Task: estimate the DFT-PBEsol result for Cu substituting for Cr in CrB in Cmcm (1 in 12).
Answer: density of states within about 0.4 eV of the Fermi level 0.642 states/eV per atom

Q: What does HSE06@PBE give for the (110) surface of rock-salt LiCl in Fm-3m (14.3 Å film)?
A: The calculated band gap is 6.4 eV.
When bulk LiCl (NaCl structure, Fm-3m) is measured, the band gap is 9.4 eV.

Q: What does DFT-PBE give for the AlMoTi₂ (110) surface in Fm3̄m (film thickness 11.1 Å)?
A: The density of states within about 0.2 eV of the Fermi level is 0.969 states/eV per atom.

Task: estimate the r2SCAN+D3(BJ) result for a sheet of CrSiTe3 in R-3 (2 layers).
Answer: cleavage energy 0.3 J/m2

Q: What does PBE+D3(BJ) give for a nanosheet of GaInSe₂ in P3m1 (thickness 1 layer)?
A: The formation energy is -0.4 eV/atom.

Task: estimate the DFT-r2SCAN result for As substituting for Si (next to 4 Sn) in Sn2GeSi in P3m1 (1 in 8).
Answer: lattice constant a 4.293 Å, lattice constant c 14.16 Å, mean distance from the doped site to its 4 nearest neighbours 2.708 Å and change in volume per atom 0.913 %

Q: What does DFT-r2SCAN give for a neutral B vacancy in TaB in Fm-3m (32-atom cell)?
A: The density of states within about 0.4 eV of the Fermi level is 0.230 states/eV per atom.

Task: estimate the SevenNet-l3i5 (machine-learned potential) result for Nb₃TaP₄ in Cm.
Answer: formation energy -1.0 eV/atom

Task: estimate the DFT-PBEsol result for a S(N) center (next to 3 Al and 1 Ga) in AlGa₃N₂P₂ in P3m1 (1 out of 8).
Answer: substitution energy -0.1 eV

Q: What does DFT-PBE give for a slab model of the (110) surface of potassium chloride (ca. 11 Å thick, outermost potassium exchanged for sodium)?
A: The calculated smallest direct gap is 3.902 eV.

Q: What does PBE+D3(BJ) give for a nanosheet of Y₂GeI₂ in R3̄m (thickness 1 layer)?
A: The electron affinity is 4.4 eV.

Task: estimate the PET-OMat-S (machine-learned potential) result for a neutral V(N) center (next to 6 Sc) in AlSc₂N₃ in P3̄m1 (supercell size: 24 atoms, reference: pure elements).
Answer: formation energy 4.1 eV

Q: What does DFT-PBEsol give for GeSnO4 in Cmmm?
A: The lattice constant a is 6.560 Å, the lattice constant b is 6.456 Å, the lattice constant c is 3.054 Å, the density is 6.557 g/cm³, the mean distance to the nearest neighbour is 1.932 Å and the mean distance from Sn to its 6 nearest neighbours is 2.045 Å.

Task: estimate the PW91 result for Sn₄Ni₃ in C2/m.
Answer: density of states within about 0.2 eV of the Fermi level 0.436 states/eV per atom

Task: estimate the DFT-r2SCAN result for a Nb(Zr) center in Mo₂Zr in I4₁/amd (doped at 1 in 8, biaxially strained by -0.8% in the (001) plane).
Answer: density of states within about 0.4 eV of the Fermi level 0.564 states/eV per atom

Q: What does DFT-PBE give for ZrSnMgSrO₆ in I4̄?
A: The hole mass (harmonic mean over directions) is 1.379 m_e.

Q: What does DFT-PBEsol give for the PbCaS₂ (112̄0) surface in R3̄m (film thickness 4.1 Å)?
A: The calculated smallest direct gap is 2.648 eV.

Q: What does PBEsol+D3(BJ) give for the copper (110) surface (film thickness 8.9 Å) (remark: doubtful: it includes the strain energy of another functional's geometry)?
A: The surface energy is 2.9 J/m2.
When Cu (Fm-3m) is measured, the mean surface energy is 1.67 J/m².

Task: estimate the DFT-PBE result for a neutral V(Cr) center in MnCrO₄ in Cmmm (supercell size: 24 atoms, reference: pure elements).
Answer: formation energy 6.6 eV

Q: What does PBE+D3(BJ) give for a neutral V(Se) center (site 3 of 4) in MoNbSe₄ in P3̄m1 (36-atom supercell)?
A: The mean outward shift of the defect site's first shell of neighbours is 0.152 Å and the largest shift of a host atom is 0.228 Å.

Q: What does MS2 give for a neutral Zr vacancy in Hf2Zr2C3N in R-3m (32-atom cell)?
A: The density of states within about 0.4 eV of the Fermi level is 0.246 states/eV per atom.

Task: estimate the DFT-PBEsol result for a neutral Si(As) center in ZnSiAsSb in R3m (28-atom supercell).
Answer: mean outward shift of the defect site's first shell of neighbours -0.056 Å and largest shift of a host atom 0.069 Å

Q: What does MACE-MPA-0 (machine-learned potential) give for In₄PAs₂Sb in Pm?
A: The volume is 30 Å³/atom.

Task: estimate the r2SCAN+D3(BJ) result for the Al₃NPSb (010) surface in Cm (film thickness 5.4 Å).
Answer: electron affinity 4.5 eV

Task: estimate the PW91 result for InSr₃N₃ in P6₃/m.
Answer: formation energy -0.8 eV/atom

Q: What does DFT-PBEsol give for the magnesium germanium nitride (112̄0) surface in P3m1 (film thickness 6.4 Å)?
A: The calculated smallest direct gap is 1.058 eV.
In experiments on MgGeN2 (Pna21), the band gap is 4.28 eV (film, optical transmittance).

Q: What does DFT-r2SCAN give for a neutral Si vacancy (site 2 of 3) in Ge3Si3N8 in Pm (42-atom cell)?
A: The net spin moment of the cell is 4 μB and the largest spin moment on one atom is 0.658 μB.

Q: What does DFT-PBE give for orthorhombic strontium hafnate in Pnma (remark: doubtful: it includes the strain energy of another functional's geometry)?
A: The formation energy is -3.4 eV/atom.
In experiments on SrHfO3 (Pnma), the formation enthalpy is -426.26 kcal/mol, or -3.6969 eV/atom (298 K).

Task: estimate the PW91 result for Li₂Sb₂SeS₃ in Pm.
Answer: formation energy -0.7 eV/atom

Task: estimate the PBE+D3(BJ) result for the (110) surface of Li2O in Fm-3m (14.7 Å film).
Answer: ionization energy 4.9 eV

Task: estimate the PBE+D3(BJ) result for GaIn₃TeSe₃ in Cm.
Answer: mean electron effective mass 0.07 m_e

Task: estimate the DFT-PBEsol result for the HgK₂As (101̄0) surface in P6₃/mmc (film thickness 9.0 Å).
Answer: surface energy 0.1 J/m2